Calculated properties

At the PBEsol level, delta-CuTi (under uniaxial strain of +2.4% in the [100] direction) shows a density of states within about 0.2 eV of the Fermi level of 1.169 states/eV per atom, a mean Fermi velocity of 3.940 10⁵ m/s, an energy relative to the unstrained cell of -0.807 meV/atom and a uniaxial stress, positive in tension of 0.040 GPa.
At the PBE level, orthorhombic NbTi3Si2C2 (Pmmm, orthorhombic) (at a pressure of 16 GPa) shows a volume of 12 Å³ per atom.
At the PET-OMat-S (machine-learned potential) level, Si8C3Ge5 (Cm) (-1.2% biaxial strain in the (001) plane) shows a volume of 17 Å³ per atom.
According to PBE, hexagonal Au-Pd-In compound AuPd4In3 (P-6m2, hexagonal) (at a pressure of 5 GPa) has a density of states within about 0.2 eV of the Fermi level of 0.636 states/eV per atom.
At the PET-MAD-S 1.6 (machine-learned potential) level, LaSnPt2 (P4/mmm) shows a bulk modulus of 102 GPa.
At the PBE level, tetragonal ordered BaTi0.5Zr0.5O3 (P4/mmm, tetragonal) (at a pressure of 12 GPa) shows a calculated smallest direct gap of 2.110 eV.
At the PET-OMat-S (machine-learned potential) level, monoclinic CaMnO2 (calcium manganese oxide) (C2/m, monoclinic) (biaxially strained by -2.4% in the (001) plane, cell otherwise fixed) shows an energy relative to the unstrained cell of 14.10 meV/atom and a mean in-plane stress, positive in tension of -7.756 GPa.
At the PBE level, orthorhombic ordered GaAs0.5Sb0.5 (Pmm2, orthorhombic) (under biaxial strain of +2.4% in the (100) plane) shows a calculated band gap of 0.0 eV. In experiments on unstrained GaAs0.5Sb0.5 (alloy, F-43m), the band gap is 0.81 eV.
At the GW (G0W0 from PBE) level, YNbO4 (P21) shows a calculated band gap of 4.0 eV. Measurements on YNbO4 (C2/c) find a band gap of 4.1 eV (powder, absorption edge and luminescence excitation).
At the PBE level, tetragonal Mn-Pd-Zn compound Mn2PdZn (P4/mmm, tetragonal) (biaxially strained by +2.4% in the (001) plane, cell otherwise fixed) (remark: not the ground state) shows a net magnetic moment of 2.0 μB per atom.
According to PBE, orthorhombic Re-Ag compound ReAg (Cmmm, orthorhombic) has a volume of 16 Å³ per atom.
At the PBE level, tetragonal Sr2NbSnO6 (strontium niobium tin oxide) (P4/mmm, tetragonal) (remark: doubtful) shows a density of states within about 0.2 eV of the Fermi level of 0.278 states/eV per atom.
At the PBE level, trigonal Zn3SSeTe (P3m1, trigonal) shows a density of 4.947 g/cm³, a mean distance to the nearest neighbour of 2.456 Å, a lattice constant a of 4.098 Å, a lattice constant c of 10.04 Å and a mean distance from the Zn site to its 4 nearest neighbours of 2.513 Å.
According to PBEsol, rhombohedral LaInO3 (lanthanum indium oxide) (R-3c, rhombohedral) has a volume of 14 Å³ per atom. As measured, LaInO3 (Pnma) has a volume of 13.97 Å³/atom (295 K, diffraction).
According to MACE-MPA-0 (machine-learned potential), trigonal Pb3Se2Te (P-3m1, trigonal) (under biaxial strain of +0.75% in the (0001) plane) has a volume of 32 Å³ per atom.
According to rVV10, Ge2V2Te5 (P-3m1) (P-3m1 order with 29% unlike pairs) has a net magnetic moment of 0.5 μB per atom.
At the PBE level, orthorhombic IrPtO4 (iridium platinum oxide) (Cmmm, orthorhombic) (under uniaxial strain of +1% in the [100] direction) shows a lattice constant a of 6.499 Å, a lattice constant b of 6.470 Å, a lattice constant c of 3.201 Å, a density of 11.13 g/cm³, a mean distance to the nearest neighbour of 1.998 Å and a shortest distance from O to its first shell of neighbours of 1.978 Å.
At the r2SCAN+D3(BJ) level, CdHgTe2 (P3m1) shows a volume of 35 Å³ per atom.
According to PET-MAD-S 1.6 (machine-learned potential), hexagonal Zn2ScTe3H (P-6m2, hexagonal) has a formation energy of -0.6 eV per atom.
At the PBEsol level, an atomically thin sheet of ordered W0.5Mo0.5O3 (both in-plane lattice constants changed by +1.6%) (remark: doubtful) shows a mean electron effective mass of 0.70 electron masses.
According to r2SCAN, orthorhombic Ba2TiPbO6 (barium titanium lead oxide) (Amm2, orthorhombic) (biaxially strained by +1.5% in the (001) plane, cell otherwise fixed) has a mean distance to the nearest neighbour of 2.143 Å, a shortest distance from Ti to its first shell of neighbours of 1.836 Å and a longest distance from Ti to its first shell of neighbours of 1.955 Å.
At the PBEsol level, orthorhombic Ga3As2Sb (Imm2, orthorhombic) shows a lattice constant a of 4.113 Å, a lattice constant b of 12.33 Å, a lattice constant c of 5.806 Å, a density of 5.425 g/cm³, a mean distance to the nearest neighbour of 2.480 Å and a shortest distance from Ga to its first shell of neighbours of 2.455 Å.
At the LDA level, monoclinic ZrS3 (zirconium sulfide) (P2_1/m, monoclinic) (under biaxial strain of +1% in the (001) plane) shows an energy relative to the unstrained cell of 1.931 meV/atom and a mean in-plane stress, positive in tension of 1.540 GPa.
At the r2SCAN+rVV10 level, trigonal Mg4H2O5 (P-3m1, trigonal) (+1.5% [1-100] uniaxial strain, lateral dimensions fixed) shows a calculated band gap of 4.9 eV.
At the PET-OMAD-S+D3(BJ) (machine-learned potential) level, wurtzite InSb (under biaxial strain of -1.5% in the (0001) plane) shows a lowest optical phonon at the zone centre (negative if imaginary) of 27.00 cm⁻¹.
At the PBE level, monoclinic ScV5Si5 (scandium vanadium silicide) (C2/m, monoclinic) shows a net magnetic moment of 0.0 μB per atom.
At the PET-MAD-S 1.6+D3(BJ) (machine-learned potential) level, an atomically thin sheet of ordered Hf0.5Ti0.5AsBr (both in-plane lattice constants changed by +2%) shows an energy relative to the unstrained cell of 7.101 meV/atom and a mean in-plane stress, positive in tension of 1.365 N/m.
At the revPBE level, fcc Ir shows a volume of 15 Å³ per atom. As measured, Ir (Fm-3m) has a volume of 14.15 Å³/atom (diffraction).
At the PW91 level, rock-salt HfN (Fm-3m) shows a density of states within about 0.2 eV of the Fermi level of 0.311 states/eV per atom and a mean Fermi velocity of 10.69 10⁵ m/s.
According to rigid-ion Morse (force field), orthorhombic TiSi2O6 (C222, orthorhombic) (at a pressure of 3 GPa) has a volume of 15 Å³ per atom.
At the PBEsol level, cubic Cu (Fm-3m, cubic) shows a density of states within about 0.2 eV of the Fermi level of 0.296 states/eV per atom, a mean Fermi velocity of 10.98 10⁵ m/s, a shear modulus (Hill average) of 58.90 GPa, a Young's modulus (Hill average) of 158.0 GPa, an elastic constant C12 of 145.9 GPa and an elastic constant C44 of 92.27 GPa. Experimentally, it has a shear modulus of 48 GPa (fcc), a Young's modulus of 120 GPa (293 K, soft), a C12 of 123 GPa (fcc, single crystal, 298 K) and a C44 of 75.6 GPa (single crystal, 300 K, ultrasonic pulse-echo).
According to PBE, cobalt pentlandite (Co9S8) (biaxially strained by +2.25% in the (001) plane, cell otherwise fixed) has a calculated band gap of 0.0 eV. Experiment gives unstrained Co9S8 (Fm-3m) a band gap of 0 eV (metallic, no gap).